compound & symmetry & case & experiment & functional & remark & result \\
\hline
In2Si2O7 & C2/m & - & volume = 11.89 Å³/atom (300 K, diffraction) & HSE06 hybrid DFT & - & atomic volume 12.0 Å3/atom \\
Cd3Ni & P42/mnm & (102) surface, ISPIN = 1 & - & r2SCAN meta-GGA & - & vacuum work function 3.93 eV \\
Ra2HCl2F & P4/nmm & - & - & the RPA on formation and cohesion (on r²SCAN's orbitals) & - & random-phase-approximation (RPA) formation energy -2.64 eV/atom; cohesive energy in the random-phase approximation 4.00 eV/atom \\
Ga2Pd & Fm-3m & (331) surface & - & r2SCAN meta-GGA & - & vacuum work function 4.51 eV \\
Mn4Si2Tm & Cmmm & - & - & r2SCAN meta-GGA & 4f moments left out & maximum local magnetic moment 3.39 μB; spontaneous magnetization 0.00 T; magnitude of the spin polarisation of the Fermi-level density of states 0.00 % \\
chalcopyrite BeN2Sn & - & - & - & AFQMC on cohesion (with the RPA's size correction) & - & AFQMC cohesive energy 4.625 eV/atom; fraction of the cohesive energy due to electron correlation 47 % \\
LuIrPtSi2 & P4/nmm & (104) surface & - & r2SCAN meta-GGA & - & surface energy γ 1.83 J/m^2 \\
rock-salt BaTe & - & - & density = 5.13 g/cm³ (298 K), cohesive energy = 707 kJ/mol, or 3.66 eV per atom (heats of formation) & r²SCAN+rVV10 & - & density ρ 5.10 g/cm3; formation energy with respect to competing phases -314 meV atom⁻¹; cohesive energy (E_coh) 4.48 eV/atom \\
Ti3NbAl2 & P-3m1 & (10-12) surface & - & DFT (PBEsol) & - & surface energy γ 2.15 J/m^2 \\
laihunite (Fe3O8Si2) & - & - & - & derived from the RPA on the spins' coupling (on r²SCAN+U's orbitals) & - & E_FM − E_AFM for the lowest antiparallel configuration (RPA) 62 meV per magnetic atom \\
SZr & P4/nmm & - & SZr (NaCl type, Fm-3m): band gap = 0 eV (a metal, no gap) & r2SCAN meta-GGA & - & computed VBM–CBM gap 0.00 eV \\
BaO15V10 & Cmce & - & volume = 10.47 Å³/atom (diffraction) & r²SCAN+U & - & atomic volume 10.8 Å3/atom \\
AuCd-type IrMo & - & - & - & r2SCAN meta-GGA & - & total magnetic moment per atom 0.00 μB per atom \\
N4Zr5 & I4/m & (310) surface & - & r2SCAN meta-GGA & - & surface energy γ 1.65 J/m^2 \\
Sc2Se3 & Fddd & - & - & r²SCAN+rVV10 & - & atomic volume 23.8 Å3/atom \\
beta-GaHO2 & - & - & - & DD-RSH-CAM with spin-orbit coupling & - & computed DD-RSH-CAM direct–fundamental gap difference E_g,dir − E_g 0.00 eV \\